{"formula": "B2 nickel monoaluminide", "xc": "vdW-DF-cx", "volume [Å³/atom]": 11.8, "measured": "volume = 11.96 Å³/atom (diffraction)"}
{"formula": "Ti2Ag", "sg": "I4/mmm, no. 139", "xc": "GGA-PBEsol", "density of states within about 0.2 eV of the Fermi level [states/eV per atom]": 0.711, "mean Fermi velocity [10⁵ m/s]": 3.353}
{"formula": "MoVS4", "sg": "P-6m2, no. 187", "xc": "PBE+D3(BJ)", "lattice constant a [Å]": 3.144, "lattice constant c [Å]": 11.82, "density [g/cm³]": 4.515, "mean distance to the nearest neighbour [Å]": 2.369, "shortest distance from S to its first shell of neighbours [Å]": 2.342, "longest distance from S to its first shell of neighbours [Å]": 2.397}
{"formula": "TiMoN2", "sg": "P4/mmm", "xc": "MACE-MPA-0 (machine-learned potential)", "energy of formation [eV/atom]": -0.98}